Computed values

Formula	Symmetry	System	lab value	Functional	Remark	Result
Sc$_2$BiAlO$_6$	R3	-	-	SevenNet-0 (machine-learned potential)	-	G$_H$ 70.13 GPa; Hill Young's modulus E$_H$ 180.4 GPa; elastic stiffness c11 271.6 GPa; elastic stiffness c12 126.8 GPa; elastic stiffness c13 81.74 GPa; elastic stiffness c33 182.1 GPa
InAlGa2As2Bi2	Pm	-	-	GGA-PBEsol	-	lowest Γ-point phonon frequency excluding acoustic modes (imaginary reported as negative) 28.32 cm-1
SrCaRu$_2$O$_6$	I$\bar{4}$2m	-2% uniaxial strain along [100]	-	SevenNet-0 (machine-learned potential)	-	E$_{strained}$ − E$_{unstrained}$ 1.685 meV per atom; σ (uniaxial, tension positive) -2.208 GPa
Re3B	Cmcm	-1.5% uniaxial strain along [100]	-	GGA-PBEsol	-	electronic density of states near the Fermi level (within about 0.2 eV) 0.526 states/eV per atom; E$_{strained}$ − E$_{unstrained}$ 3.863 meV per atom; σ (uniaxial, tension positive) -6.976 GPa
4H-zinc sulphide	-	-0.8% biaxial strain in the (0001) plane	-	GGA-PBE	-	ε$_⊥$ (normal to the (0001) plane) 0.475 %
chromium mononitride	I4/mmm	+1.5% shear strain between [110] and [001]	unstrained CrN (phase not stated): ordered moment = 2.4 μB (for Cr, 77 K)	LDA	-	largest local magnetic moment (spin contribution) 1.919 Bohr magnetons
SiO2	C2/c	-1.5% uniaxial strain along [100]	-	r²SCAN	doubtful	m$_h$* (harmonic average over directions) 3.082 m₀
ordered In$_{0.75}$Al$_{0.25}$P	P3m1	-	-	PET-OMAD-S (machine-learned potential)	-	cell volume per atom 24.1 Å³/atom
gaspéite (nickel(II) carbonate)	-	-1% uniaxial strain along [11-20]	unstrained NiCO3 (R-3c): volume = 9.05 Å³/atom (diffraction)	GGA-PBEsol	-	cell volume per atom 8.7 Å³/atom
MgBe$_2$As$_2$	P$\bar{3}$m1	-	-	GGA-PBEsol	-	cell volume per atom 15.7 Å³/atom
KCoNiIn9	P-6m2	-2.4% biaxial strain in the (10-10) plane	-	PET-MAD-S 1.6 (machine-learned potential)	-	E$_{strained}$ − E$_{unstrained}$ 8.526 meV per atom; half-trace of the in-plane stress tensor (compression negative) -2.516 GPa
titanium orthosilicate	F$\bar{4}$3m	on the lattice of GeSiO4	-	r²SCAN	-	calculated E$_{gap}$ 5.13 eV
ordered W$_{0.75}$Mo$_{0.25}$	P2/m	+1.5% uniaxial strain along [100]	-	WC	-	electronic density of states near the Fermi level (within about 0.2 eV) 0.496 states/eV per atom
SnPd$_4$Te$_5$Se$_5$	P3m1	-2.25% uniaxial strain along [1-100]	-	r²SCAN+rVV10	-	lattice constant a 3.888 Å; unit-cell edge length c 26.23 Å; mass density 7.520 g/cm3; mean nearest-neighbor separation 2.656 Å; shortest Se–neighbor distance in the first coordination shell 2.536 Å; longest Se–neighbour distance in the first coordination sphere 2.592 Å
HfZrSn$_2$Se$_8$	-	two-dimensional (2D) nanosheet, +2.4% uniaxial strain in its plane, at right angles to a shortest lattice vector, other dimensions held	-	MACE-MPA-0 (machine-learned potential)	-	lowest Γ-point phonon frequency excluding acoustic modes (imaginary reported as negative) 33.22 cm-1
cuprite (copper(I) oxide)	-	-	bulk modulus = 112 GPa (cuprite, simple cubic, quoted earlier experiment)	LDA	-	compression modulus 150 GPa
MnMoPAs	P3m1	-	-	GGA-PBEsol	not the ground state	cell volume per atom 14.0 Å³/atom
ordered Ga$_{0.5}$Al$_{0.5}$P	P3m1	on the lattice of GaAlAs2	-	GGA-PBE	-	G$_H$ 42.62 GPa; Hill Young's modulus E$_H$ 96.33 GPa; elastic stiffness c11 105.1 GPa; elastic stiffness c12 17.42 GPa; elastic stiffness c13 7.63 GPa
Ba$_2$SrTi$_3$O$_9$	P$\bar{3}$m1	-3% uniaxial strain along [11-20], other dimensions held	-	MACE-MPA-0 (machine-learned potential)	-	E$_{strained}$ − E$_{unstrained}$ 12.43 meV per atom; σ (uniaxial, tension positive) -10.68 GPa
Sr2RuSnO6	I4/m	-0.8% biaxial strain in the (001) plane	-	GGA-PBEsol	-	net magnetic moment μ 0.20 Bohr magnetons per atom
t-selenium	-	-	volume = 26.10 Å³/atom (diffraction)	r²SCAN+D3(BJ)	-	cell volume per atom 27.0 Å³/atom
AlZn	Pmma	-	-	CHGNet 0.3.0 (machine-learned potential)	without LO-TO splitting	highest phonon wavenumber at q = 0 (without LO–TO splitting) 261 cm-1
ordered Ge$_{0.5}$Si$_{1.5}$C$_3$	R3m	at 1.5 GPa	-	GFN1-xTB (tight binding)	-	electronic density of states near the Fermi level (within about 0.2 eV) 0.163 states/eV per atom
ordered Mg$_{0.5}$Zn$_{0.5}$O	P3m1	P3m1 order with 25% unlike pairs	-	GGA-PBE	-	cell volume per atom 12.3 Å³/atom
Ti$_3$MoN$_2$	Imm2	-	-	WC	-	electronic density of states near the Fermi level (within about 0.2 eV) 0.719 states/eV per atom
GaB$_2$N$_2$P	P3m1	on the lattice of AlB2N2P	-	GGA-PBE	-	compression modulus 228 GPa
BaPbSn$_2$O$_6$	Amm2	-0.5% biaxial strain in the (001) plane	-	HSE	-	calculated min. direct gap 3.465 eV
iron monosilicide	F$\bar{4}$3m	-	FeSi (phase not stated): saturation moment per atom = 0.1 μB (5 K, disordered alloy, per Fe atom, magnetisation measurements)	LDA	-	net magnetic moment μ 0.59 Bohr magnetons per atom
Pb$_2$CdSeTe$_2$	P$\bar{3}$m1	-	-	r²SCAN+SOC	-	calculated min. direct gap 0.515 eV
niobium disilicide	P6/mmm	-	NbSi2 (P6222): formation enthalpy = -32.1 kcal/mol (298 K)	r²SCAN+rVV10	doubtful: it includes the strain energy of another functional's geometry	ΔH$_f$ -0.03 eV/atom
Mg$_7$Li	P$\bar{6}$m2	-1% biaxial strain in the (0001) plane	-	PET-MAD-S 1.6 (machine-learned potential)	-	E$_{strained}$ − E$_{unstrained}$ 1.256 meV per atom; half-trace of the in-plane stress tensor (compression negative) -0.915 GPa
Al$_2$NP	R3m	-	-	PET-OMAD-S (machine-learned potential)	-	cell volume per atom 14.9 Å³/atom